{"formula": "hexagonal GeSe", "sg": "P63/mmc, #194", "xc": "HSEsol", "calculated VBM–CBM gap [eV]": 0.00, "experiment": "GeSe (orthorhombic, Pnma): band gap 1.1 eV (indirect)"}
{"formula": "triclinic Pd2TeSeS2", "sg": "P1, #1", "case": "+1% biaxial strain in the (001) plane", "xc": "r²SCAN", "total energy per atom referenced to zero strain [meV atom⁻¹]": 2.112, "average in-plane stress (tensile positive) [GPa]": 1.466}
{"formula": "C10H6N2O4", "sg": "P-1", "xc": "HSE06+D3(BJ)", "mean atomic volume [Å³ per atom]": 10.5, "experiment": "volume 10.78 Å³/atom (diffraction)"}
{"formula": "monoclinic Mg2Au3Ag4", "sg": "C2/m, #12", "case": "at 10 GPa", "xc": "GGA-PBEsol", "D(E) averaged from about 0.2 eV below to about 0.2 eV above E_F [states/eV per atom]": 0.227}
{"formula": "AuAg4CuSn4", "sg": "Pm", "case": "+1% biaxial strain in the (001) plane", "xc": "GGA-PBEsol", "maximum first-shell Au–neighbour separation r_max [Å]": 3.148, "strain perpendicular to the (001) plane [%]": -1.311}
{"formula": "tetragonal Co4NiAl3", "sg": "P4mm, #99", "xc": "EAM (force field)", "remark": "doubtful: it relaxed to a cell whose proportions differ from the given one's by over 8%", "bulk elastic modulus [GPa]": 169}
{"formula": "Pb3SeTe2", "sg": "Immm", "xc": "r2SCAN0", "calculated VBM–CBM gap [eV]": 1.66}
{"formula": "rhombohedral Cd7S5SeTe", "sg": "R3m, #160", "case": "at 6 GPa", "xc": "HSE06", "D(E) averaged from about 0.4 eV below to about 0.4 eV above E_F [states/eV per atom]": 0.064}
{"formula": "Cu2In2Se2TeS", "sg": "P1", "xc": "PET-OMAD-S (machine-learned potential)", "VRH shear modulus G [GPa]": 20.32, "Hill-averaged Young's modulus [GPa]": 54.66, "Poisson's ratio (Voigt–Reuss–Hill average)": 0.345, "v_L (polycrystal) [km/s]": 3.879, "isotropic aggregate V_S [km/s]": 1.885, "elastic Debye temperature θ_D [K]": 217.2}
{"formula": "cubic HfMn4Zn", "sg": "F-43m, #216", "xc": "SOGGA", "mean atomic volume [Å³ per atom]": 12.5}
{"formula": "orthorhombic Y8C2BiPb3", "sg": "Amm2, #38", "xc": "r²SCAN", "length of lattice vector a [Å]": 6.823, "b [Å]": 6.822, "c lattice constant [Å]": 16.00, "density [g/cm3]": 6.984, "avg. NN distance r_NN [Å]": 2.665, "minimum first-shell coordination distance d_min of Bi [Å]": 3.212}
{"formula": "rhombohedral ordered GaP0.2As0.8", "sg": "R-3m, #166", "case": "on the lattice of In5PAs4", "xc": "WC", "calculated VBM–CBM gap [eV]": 0.00, "experiment": "GaP0.2As0.8 (alloy, F-43m): band gap 1.67 eV (polycrystal, 1e+17 carriers per cm³, 300 K, direct, electroreflectance)"}
{"formula": "GdCoPbSi2", "sg": "Aem2", "xc": "GGA-PBEsol", "total magnetic moment per atom [μB per atom]": 1.38}
{"formula": "MnBAsO", "sg": "Pmc21", "case": "at 12 GPa", "xc": "r²SCAN", "calculated VBM–CBM gap [eV]": 0.00}
{"formula": "trigonal ordered MgS0.125Se0.875", "sg": "P3m1, #156", "case": "-1.5% biaxial strain in the (0001) plane", "xc": "r²SCAN", "calculated direct gap E_g,dir [eV]": 3.392}
{"formula": "tetragonal SrZrO3", "sg": "I4/mcm, #140", "case": "at 12 GPa", "xc": "LDA", "electron band mass [m_e]": 0.72}
{"formula": "Ni3Al5", "sg": "C2/m", "xc": "PET-OMat-S (machine-learned potential)", "frequency of the lowest Γ-point optical mode (negative values denote imaginary frequencies) [cm^-1]": 104.4}
{"formula": "triclinic Fe3AlInSi3", "sg": "P-1, #2", "xc": "TASK", "calculated direct gap E_g,dir [eV]": 0.352}
{"formula": "trigonal Ta2Sn2S7Se", "sg": "P3m1, #156", "case": "+1.5% shear strain between [11-20] and [1-100]", "xc": "r2SCAN+rVV10", "calculated VBM–CBM gap [eV]": 0.00}
{"formula": "Ta2IrAl3", "sg": "P63/mmc", "xc": "PET-MAD-S 1.6 (machine-learned potential)", "frequency of the lowest Γ-point optical mode (negative values denote imaginary frequencies) [cm^-1]": 65.70}
{"formula": "hexagonal VMoP2", "sg": "P63/mmc, #194", "xc": "LDA", "D(E) averaged from about 0.2 eV below to about 0.2 eV above E_F [states/eV per atom]": 0.508}
{"formula": "BaPbTi2O6", "sg": "Amm2", "case": "at 20 GPa", "xc": "HSE06", "calculated VBM–CBM gap [eV]": 2.97}
{"formula": "tetragonal Ce2HfN2S2", "sg": "I4/mmm, #139", "xc": "PBEsol+SOC", "highest spin magnetic moment among all atomic sites [μ_B]": 0.833, "maximum absolute m_orb over all atomic sites [μ_B]": 0.704}
{"formula": "LiLa2O3H", "sg": "Immm", "case": "+3% shear strain between [100] and [010]", "xc": "GGA-PBEsol", "calculated direct gap E_g,dir [eV]": 2.638}